DFT results

SnGeO4 (P21/c) / HSE06@PBE / calculated lowest direct band-gap energy E_dir: 2.848 eV
tetragonal Ta2WMo2 (No. 107), -0.75% biaxial strain in the (001) plane / DFT-PBEsol / DOS within ~0.2 eV of EF: 0.496 states/eV per atom / energy difference ΔE with respect to the unstrained lattice: 3.206 meV per atom / ⟨σ∥⟩ (tension positive): -3.744 GPa
rhombohedral BeGeS3 (No. 160), -1.6% biaxial strain in the (0001) plane / DFT (LDA) / energy difference ΔE with respect to the unstrained lattice: 7.481 meV per atom / ⟨σ∥⟩ (tension positive): -4.420 GPa
B2 CsI / DFT (LDA) (remark: without LO-TO splitting) / top zone-centre optical mode: 73 cm^-1 [observed: highest zone-centre phonon 63.7 cm⁻¹ (give or take 1.7)]
zinc-blende CdS, +1.5% biaxial strain in the (111) plane, other dimensions held / PBEsol0 / calculated lowest direct band-gap energy E_dir: 2.567 eV [observed: unstrained CdS (sphalerite, F-43m): band gap 2.42 eV (298 K)]
tetragonal TaWCo6 (No. 123), on the lattice of TaWRu6 / DFT-r2SCAN / DOS within ~0.2 eV of EF: 1.395 states/eV per atom / spin polarization ratio near the Fermi energy: 14.69 % / maximum site-projected spin moment: 1.825 μB
2H-Si0.5Ge0.5 / DFT-PBE / cell volume per atom: 22.1 Å³/atom
orthorhombic In2AlN3 (No. 36), -2.4% biaxial strain in the (100) plane / GLLB-SC / CBM effective mass: 0.17 mₑ
monoclinic In4Al2P3Sb2As (No. 8) / DFT-PBEsol / D_calc: 4.794 g/cc / average nearest-neighbor distance: 2.517 Å / a-axis length: 13.94 Å / cell parameter along the b axis: 4.230 Å / c: 11.96 Å / lattice angle β of the conventional cell: 114.7 °
triclinic Mn4AlSiO8 (No. 2) / PBE+U / cell volume per atom: 11.9 Å³/atom
trigonal ZrSn2S6 (No. 164) / PBE+rVV10L / CBM effective mass: 0.61 mₑ
cubic ZrCu2Hg (No. 225) / DFT-PBE / cell volume per atom: 16.5 Å³/atom
tetragonal LaCo2B2 (No. 139), -0.8% biaxial strain in the (001) plane / DFT-PBEsol / cell volume per atom: 12.7 Å³/atom
cubic Laves phase MgZn2 / DFT-PBE / DOS within ~0.2 eV of EF: 0.229 states/eV per atom
tetragonal NbV4Cu4P4 (No. 87) / DFT-PBE / calculated E_CBM − E_VBM over the mesh k-points only (may exceed the true Eg, taken as 0 if below 0.1 eV): 0.00 eV
orthorhombic ordered Mg0.25Zn0.75Te (No. 25) / PBE+D3(BJ) / enthalpy of formation: -0.35 eV per atom
tetragonal ThO2 (No. 141) / DFT-r2SCAN / calculated lowest direct band-gap energy E_dir: 3.492 eV [observed: ThO2 (Fm-3m): band gap 5.5 eV (approximate)]
cubic V4GaS8 (No. 216) / DFT-r2SCAN / net magnetization: 0.39 μB/atom [observed: saturation moment per atom 0.062 μB]
monoclinic ordered ScIn0.5Ga0.5O3 (No. 8), +2.4% biaxial strain in the (001) plane, other dimensions held / DFT-PBEsol / energy difference ΔE with respect to the unstrained lattice: 13.46 meV per atom / ⟨σ∥⟩ (tension positive): 7.270 GPa
alpha-SnO (P4/nmm) / DFT (LDA) / DOS within ~0.2 eV of EF: 0.051 states/eV per atom
tetragonal ordered Mg0.5Zn0.5O (No. 115), -1.6% biaxial strain in the (110) plane / PET-OMat-S (machine-learned potential) / cell volume per atom: 12.2 Å³/atom
M'-LuTaO4 (P2/c) / DFT-PBE / CBM effective mass: 1.93 mₑ
hexagonal Li8SiO6 (No. 185), +4.5% shear strain between [11-20] and [1-100] / HSE06@PBE / calculated lowest direct band-gap energy E_dir: 6.283 eV
tetragonal Sb2Sc5N7 (No. 119) / MACE-MPA-0 (machine-learned potential) (remark: doubtful: it relaxed to a cell whose proportions differ from the given one's by over 8%) / cell volume per atom: 15.8 Å³/atom
rhombohedral ordered In0.2Al0.8P (No. 160), -3% uniaxial strain along [0001], other dimensions held / GFN1-xTB (tight binding) / energy difference ΔE with respect to the unstrained lattice: 8.660 meV per atom / uniaxial stress (+ tensile, − compressive): -4.200 GPa
monoclinic LaAsTe3 (No. 11), -1.5% uniaxial strain along [100] / DFT (LDA) / calculated band gap Eg: 0.00 eV
hexagonal MnPtIn (No. 194) / AM05 / net magnetization: 1.32 μB/atom
monoclinic ordered Ga0.75Al0.25As (No. 8) / GFN1-xTB (tight binding) / cell volume per atom: 23.4 Å³/atom
trigonal B2AlP2As (No. 156), -1.2% uniaxial strain along [0001] / DFT-PBEsol / energy difference ΔE with respect to the unstrained lattice: 1.958 meV per atom / uniaxial stress (+ tensile, − compressive): -3.457 GPa
tetragonal RbSn2PCl6 (No. 123) / PET-OMat-S (machine-learned potential) / cell volume per atom: 32.0 Å³/atom
CuCo2AlO4 (C2/m) / MACE-MPA-0 (machine-learned potential) (remark: doubtful: it relaxed to a cell whose proportions differ from the given one's by over 8%) / cell volume per atom: 11.9 Å³/atom
monoclinic Ba2PdNiF9 (No. 4) / DFT-r2SCAN / maximum site-projected spin moment: 1.740 μB